DFT results

Within LDA, the (100) surface of Li2TlMnBr6 (P-1) (10.4 Å film) is found to have a largest spin moment on one atom of 3.669 μB. the hexagonal TbH3O3 (0001) surface (film 3.5 angstroms in thickness) was studied in HSE06, where its largest spin moment on one atom equals 5.881 μB. Ge-site Re in Zr3GeO8 (I-42m) (1-in-4 replacement) was studied in DD-r2SCANH (remark: doubtful: differences from other cells or methods may come from unequal k-meshes, smearings or other settings), where its largest spin moment on one atom equals 0.556 μB. Within LDA, Pt substituting for Cd in stannite Cu2CdSnS4 (I-42m) (1 in 4) is found to have a largest spin moment on one atom of 0.002 μB. Within LDA+U, Sr2NiF6 (P-3m1) is found to have a largest spin moment on one atom of 1.723 μB. Within HSE12s, TiMnS4 (P2/m) is found to have a largest spin moment on one atom of 3.671 μB. Ga-site Sn (site 2 of 8) in ordered GaSe0.625S0.375 (P3m1) (1-in-24 replacement) was studied in Hartree-Fock, where its largest spin moment on one atom equals 0.193 μB. KMoPO5Cl (P4/nmm) was studied in r2SCAN+D3(BJ)-ATM (remark: doubtful: the result may have an error that comes from the set-up or the analysis), where its largest spin moment on one atom equals 0.496 μB. In experiments on KMoPO5Cl (C2/m), the ordered moment is 0.54 μB (for Mo, 1.5 K, neutron powder diffraction). Within PBEsol, ordered Na0.5Li0.5MnCl3 (R3) is found to have a largest spin moment on one atom of 4.425 μB and an energy of mixing from NaMnCl3 and LiMnCl3 in the R-3 structure of 4.737 meV/atom. Within TM, O-site P in AcOH (R-3m) (1-in-8 replacement) (remark: doubtful: differences from other cells or methods may come from unequal k-meshes, smearings or other settings) is found to have a largest spin moment on one atom of 0.291 μB. Within r2SCAN, the (100) surface of SrAgVTe3 (P21/m) (7.6 Å film) is found to have a largest spin moment on one atom of 2.312 μB, a density of states within about 0.2 eV of the Fermi level of 0.324 states/eV per atom and a spin polarisation near the Fermi level of 93.59 %. Within LDA+SOC, the (11-20) surface of Cs2NaMnH6 (P-3m1) (9.3 Å film) is found to have a largest spin moment on one atom of 2.159 μB and a largest orbital moment on one atom, in size of 0.100 μB. Within HSE12s, KBa3Ru2O9 (P-3m1) (remark: not the ground state) is found to have a largest spin moment on one atom of 1.533 μB. Within HSE06, the Zr2CoS4 (010) surface (Cm) (film 7.2 angstroms in thickness) is found to have a largest spin moment on one atom of 1.872 μB. S substituting for As in K4Na2AsBi (P-6m2) (1 in 4) was studied in HSEsol, where its largest spin moment on one atom equals 0.011 μB. A neutral Ba vacancy defect in barium pentatitanate (P21/c) (68 atoms per supercell) was studied in MS1, where its largest spin moment on one atom equals 0.667 μB. SrCoO2Br (Cmcm) was studied in HSE06, where its largest spin moment on one atom equals 1.796 μB. Within HSE06, BaCu4O4 (P4/nbm) is found to have a largest spin moment on one atom of 0.463 μB. Within LDA, Ir substituting for Sr (10-fold site) in Sr3V2O8 (R-3m) (1 in 6) (remark: doubtful: differences from other cells or methods may come from unequal k-meshes, smearings or other settings) is found to have a largest spin moment on one atom of 2.191 μB. Within PBEsol, AgCo2GaF8 (Cmmm) (remark: not the ground state) is found to have a largest spin moment on one atom of 2.591 μB. Within WC, the Rb2RuI6 (111) surface (Fm-3m) (film 19.1 angstroms in thickness) is found to have a largest spin moment on one atom of 1.371 μB. the double perovskite strontium iron rhenium oxide (100) surface (I4/m) (film 5.5 angstroms in thickness) was studied in r2SCAN+rVV10, where its largest spin moment on one atom equals 3.207 μB. Lu-site Ti in LuCuO2 (P63/mmc) (1-in-8 replacement) was studied in r2SCAN (remark: doubtful: the run may have ended in a false, metastable or unconverged electronic or spin state), where its largest spin moment on one atom equals 0.787 μB. Within LDA, the elpasolite K2NaCrF6 (110) surface (film 11.7 angstroms in thickness) is found to have a largest spin moment on one atom of 2.685 μB. Sc5Cu5O13 (P1) was studied in LDA, where its largest spin moment on one atom equals 0.033 μB. Within r2SCAN, a (11-20)-oriented film of FrCrSe2 (roughly 8 angstroms thick, using the ordered phase's crystallographic axes, outermost francium atoms replaced by sodium) is found to have a largest spin moment on one atom of 3.254 μB. Neutral interstitial Ar in gillardite (H6Cu3NiO6Cl2) (36 atoms per supercell) was studied in PBEsol, where its largest spin moment on one atom equals 1.549 μB. the nickel(III) fluoride (11-20) surface (R-3) (film 9.6 angstroms in thickness) was studied in HISS, where its largest spin moment on one atom equals 0.964 μB. CuNiV2O7 (Cc) was studied in OFR2, where its largest spin moment on one atom equals 1.571 μB. jimboite (Mn3B2O6) was studied in AM05+U (remark: not the ground state), where its largest spin moment on one atom equals 4.665 μB. The (110) surface plane of caesium hexachloroosmate(IV) (Fm-3m) (film 10.8 angstroms in thickness) was studied in TASK, where its largest spin moment on one atom equals 1.715 μB. Within LDA+U, Cs2CuMnI5Cl (Fmm2) is found to have a largest spin moment on one atom of 4.308 μB.